According to r²SCAN+rVV10, Ga(CO3)F (Pna21) has a formation enthalpy of -1.9 eV/atom.
According to r²SCAN+rVV10, CrAs (P63/mmc) has a crystallographic density D_x of 6.38 g/cm³, a cohesive energy per atom of 3.82 eV/atom and a total DOS at the Fermi energy of 0.323 per eV per atom. As measured, CrAs (B31 (MnP type), Pnma) has a density of 6.81 g/cm³.
According to the learned potential PET-MAD, at its own relaxed structure and not DFT's, Ag2AlBO4 (P-1) has a volume V after geometry optimisation with a machine-learned force field of 11.08 Å^3/atom, a MLFF-predicted E_form after MLFF relaxation of -1.816 eV/atom and a MLIP energy above competing phases (MLIP-relaxed structures) of 120 meV atom⁻¹.
At the r2SCAN meta-GGA level, a V2P(100) slab (Pnnm) shows a work function φ of 4.6 eV.
According to DFT (PBEsol), W2MnB4 (Immm) has a crystallographic density D_x of 12.12 g/cm³, a decomposition energy ΔE_d (compound minus competing phases) of 132 meV atom⁻¹ and a total DOS at the Fermi energy of 0.42 per eV per atom.
At the r²SCAN+rVV10 level, TiRu2P3 (Pmn21) shows a formation enthalpy of -0.8 eV/atom.
According to HSE06 hybrid DFT, monoclinic GaAlO3 (C2/m) has a theoretical E_gap of 5.1 eV. Experimentally, GaAlO3 (alloy, R-3c) has a band gap of 6.45 eV (film, XPS energy-loss onset).
At the r²SCAN+rVV10 level, KAuTe (P63/mmc) shows a crystallographic density D_x of 6.64 g/cm³, a decomposition energy ΔE_d (compound minus competing phases) of -46 meV atom⁻¹, a cohesive energy per atom of 3.14 eV/atom and a total DOS at the Fermi energy of 0.02 per eV per atom.
According to diffusion Monte Carlo on cohesion (with LDA's fixed nodes, against r²SCAN), chalcopyrite-type NaPN2 has a DMC correction to E_coh of 0.00 eV/atom.
According to r²SCANh, KBaZnInO4 (I-4) has an average volume per atom of 17 Å^3/atom.
According to r2SCAN meta-GGA, Fe9Sn (C2/m) has a net magnetic moment μ of 2.3 μB per atom.
According to r2SCAN meta-GGA, Nb2Cu2B (C2/c) has an average volume per atom of 13 Å^3/atom.
At the r2SCAN meta-GGA level, Ag3CuF6 (P21/c) shows a largest site-resolved magnetic moment of 1.06 μ_B, a magnetization of 0.00 T and a lowest energy among non-FM spin configurations, referenced to FM of -11 meV per magnetic atom.
According to r2SCAN meta-GGA, W9Si (P4/mbm) has a crystallographic density D_x of 17.79 g/cm³, a decomposition energy ΔE_d (compound minus competing phases) of 125 meV atom⁻¹, a cohesive energy per atom of 7.56 eV/atom and a total DOS at the Fermi energy of 0.44 per eV per atom.
At the HSE06 hybrid DFT level, MgB2N2 (R-3m) shows a theoretical E_gap of 3.0 eV.
At the r²SCAN+DMFT at 600 K with a fixed double counting, paramagnetic level, FePd2Ge3 (Pnma) (double counting: fixed, bands: r2scan, kelvin: 600) shows an energy gap from paramagnetic DMFT of 0.0 eV, a largest dynamically screened local magnetic moment along a single axis in the paramagnetic phase (DMFT) of 0.87 μ_B and a largest single-axis instantaneous local moment from dynamical mean-field theory of 1.86 μ_B.
At the OFR2 level, Mn2BeAl (F-43m) shows a theoretical E_gap of 0.0 eV.
According to r2SCAN meta-GGA, Li3GeS2 (R-3m) has an average volume per atom of 18 Å^3/atom.
According to r2SCAN meta-GGA, Sn2VO4 (P42/mbc) has a crystallographic density D_x of 5.62 g/cm³ and a cohesive energy per atom of 5.13 eV/atom.
At the the learned potential PET-MAD, at its own relaxed structure and not DFT's level, AuGeP (Cc) shows a volume V after geometry optimisation with a machine-learned force field of 20.17 Å^3/atom, a MLFF-predicted E_form after MLFF relaxation of -0.141 eV/atom and a MLIP energy above competing phases (MLIP-relaxed structures) of -36 meV atom⁻¹.
According to r2SCAN meta-GGA, BaIrO4 (P-1) (remark: the magnetic order is undecided) has a net magnetic moment μ of 0.0 μB per atom.
According to r²SCAN+rVV10, Ag2Nb2S5 (P21/m) has a crystallographic density D_x of 5.53 g/cm³, a decomposition energy ΔE_d (compound minus competing phases) of 11 meV atom⁻¹ and a cohesive energy per atom of 4.78 eV/atom.
According to r²SCAN+rVV10, ZrIrS4 (Pm) has a formation enthalpy of -1.0 eV/atom.
According to r²SCAN+rVV10, Al2Sn2O5 (P2/c) has a net magnetic moment μ of 0.0 μB per atom.